Computed values

compound; symmetry; system; method; remark; result; measured
Pd2AuSn4; C2/m; -; PET-OMat-S (machine-learned potential); without LO-TO splitting; highest optical phonon frequency at Γ 176 1/cm; -
Ni2CuAg5Al2; Pm; -; MS-B86bl; -; "average DOS within approximately ±0.4 eV of the Fermi level 0.583 states/eV per atom; spin polarisation in the vicinity of the Fermi level -27.47 %; maximum atom-resolved spin moment 0.497 μ_B"; -
CuAg8; P-31m; -; PBEsol; doubtful; average DOS within approximately ±0.4 eV of the Fermi level 0.285 states/eV per atom; -
RhScGe; Pnma; Y_Sc, 1 out of 8; WC; -; average DOS within approximately ±0.4 eV of the Fermi level 0.501 states/eV per atom; -
GaInAlScO6; R3; -; PBEsol; doubtful; direction-averaged hole mass mh (harmonic mean) 2.021 m_e; -
ScSbSe; -; (110)-oriented film, approximately 11 Å thick, indexed in the unit cell of the ordered structure; r2SCAN; -; workfunction 3.66 eV; -
BiAs3; R-3m; neutral V_As, 32-atom cell, As-rich growth conditions; SevenNet-l3i5 (machine-learned potential); -; formation energy 0.68 eV; -
TaLaO4; Cmc21; -; HSE06; -; "lattice parameter a 3.940 angstrom; b 14.80 angstrom; c-axis length 5.633 angstrom; ρ 7.763 g cm⁻³; mean nearest-neighbour distance 2.020 angstrom; mean bond length at the Ta site for 6-fold coordination 1.984 angstrom"; a = 3.946, b = 14.706, c = 5.664 Å (diffraction, on the paper's own axes)
PdYAs2; P4/nmm; (101) surface plane, film thickness 11.1 Å; TM; -; workfunction 4.54 eV; -
TaHfS3Se; Pm; -; TM; doubtful: it includes the strain energy of another functional's geometry; E_f -1.30 eV per atom; -
Cu2V3; I4/mmm; -; PET-OMat-S (machine-learned potential); -; lowest ω_opt(Γ) (< 0 if imaginary) 134.5 1/cm; -
ordered Hf0.5Zr0.5TaSn; Fmm2; -; HSE06; -; theoretical energy band gap 0.00 eV; -